With r2SCAN, we obtain for KCuMgS₂ (P2/c) an average volume per atom of 23.6 Å^3/atom. With r2SCAN, we obtain for MgZnW₂N₄ (P3̄m1) a ΔEf of -0.70 eV per atom. In the lab, Bi2O2Se (I4/mmm) shows an electron mass of 0.17 m_e (tetragonal anti-ThCr2Si2 type, single crystal, in the basal plane, Shubnikov-de Haas) and an electron mass of 0.37 m_e (along c). Calculations on Bi2O2Se (I4/mmm) with r2SCAN yield a me* (∥ ab) of 0.15 m_e and an electron effective mass me* along the c direction of 0.46 m_e. With r2SCAN, we obtain for PdZn3 (I4/mmm) a (ρλ)_max (worst transport axis) of 9.67 ×10⁻¹⁶ Ω m². With r2SCAN+rVV10 shifted to the HSE06 gap, we obtain for C₁₁H₉CuIN₃O (P1̄) a principal refractive index at 589 nm (35° from b) of 1.75, a refractive index n at 19° from [100] (λ = 589 nm) of 1.97 and a n(589 nm) at 48° from c of 2.03. With r2SCAN, we obtain for Ti2VAu (Ama2) a (ρλ)_max (worst transport axis) of 41.8 ×10⁻¹⁶ Ω m². With r2SCAN, we obtain for Y₃IrPd₂Sn₃ (P6̄2m) an absorption cross section per unit volume of a small sphere in water from 400 to 700 nm of 12 μm²/μm³ and an absorption cross section per unit volume of a small sphere in water from 700 to 1350 nm of 4.4 μm²/μm³. Calculations on Pb₂OsO₅(OH) (Cm) with r2SCAN yield a largest spin magnetic moment in an atom-centered sphere of 0.28 μ_B.